Lu2ScAlO6 (P4/mmm, No. 123) | HSE06 hybrid DFT | calculated lowest direct bandgap 4.315 eV
WSTe, two-dimensional structure, biaxial strain ε∥ = +0.5% | PBE0@PBE | calculated lowest direct bandgap 2.586 eV
BaSr2Sn3O9 (P4/mmm), +3% biaxial strain in the (001) plane, other dimensions held | HSE06@PBE | calculated lowest direct bandgap 2.825 eV
LaTaP2Cl2 (R-3m, No. 166), at p = 2 GPa | r2SCAN meta-GGA (remark: doubtful: the gap is so narrow that the bands may be crossed or inverted) | calculated lowest direct bandgap 0.135 eV
Sr2InPO6 (P4/mmm) | HSE06 hybrid DFT | calculated lowest direct bandgap 3.465 eV
Ca2SSe (P-6m2, No. 187) | r2SCAN meta-GGA | calculated lowest direct bandgap 3.291 eV
tetragonal PbTiO3 (P4mm, No. 99) | GW (G₀W₀@PBE) | calculated lowest direct bandgap 3.801 eV
PtAs2 (Pa-3) | DFT (PBEsol) | calculated lowest direct bandgap 1.004 eV
KLiO2 (P63/mmc) | HSE06@PBE | calculated lowest direct bandgap 4.785 eV
Pb3Hf2TiO9 (P4/mmm, No. 123), at p = 12 GPa | r2SCANh | calculated lowest direct bandgap 2.777 eV
Sc3AlN4 (Cmmm, No. 65), [001] axis strained uniaxially by -1% | HSE06 hybrid DFT | calculated lowest direct bandgap 1.271 eV
TiSn3S8 (R-3m, No. 166) | HSEsol | calculated lowest direct bandgap 1.340 eV
CaSn2CdO4 (Pm, No. 6), at p = 3 GPa | DFT-LDA | calculated lowest direct bandgap 1.257 eV
willemite-II Si3N4 (I-43d), +0.5% biaxial strain in the (111) plane | DFT (PBE) | calculated lowest direct bandgap 4.122 eV [expt.: unstrained Si3N4 (Fd-3m): band gap 5.05 eV]
HT-clinoenstatite MgSiO3, ε_biax = +3% in the (001) plane, all other strains zero | PBE0 | calculated lowest direct bandgap 7.245 eV [expt.: unstrained MgSiO3 (enstatite, Pbca): band gap 8.8 eV (300 K, normal-incidence specular reflectance)]
InGaO3 (Cm, No. 8) | HSEsol | calculated lowest direct bandgap 2.649 eV [expt.: InGaO3 (β-Ga2O3 type, C2/m): band gap 3.3 eV (approximate)]
Cs5RbI6 (P2/m, No. 10) | GW (G₀W₀@PBE) | calculated lowest direct bandgap 5.695 eV
HfO2 (Pnma, No. 62) | PBE0 | calculated lowest direct bandgap 6.825 eV [expt.: HfO2 (phase not stated): smallest direct gap 5.9 eV]
Ba3SrO2Cl4 (Cm, No. 8) | DFT-LDA | calculated lowest direct bandgap 3.351 eV
Al2O3 (R3m) | revTPSS | calculated lowest direct bandgap 4.114 eV [expt.: Al2O3 (sapphire, R-3c): band gap 9.0 eV (300 K)]
18R-ZnS (R3m), started as R3m (form 1) | HSE06 hybrid DFT | calculated lowest direct bandgap 3.267 eV [expt.: ZnS (zincblende, F-43m): band gap 3.66 eV (300 K, direct)]
Ba2ZrTiO6 (P4/mmm, No. 123), at p = 8 GPa | DFT (PBE) | calculated lowest direct bandgap 2.049 eV
Ge4SSe3 (Pm, No. 6) | rev-vdW-DF2 | calculated lowest direct bandgap 0.986 eV
GeSi5N8 (Pm) | HSE06@PBE | calculated lowest direct bandgap 5.605 eV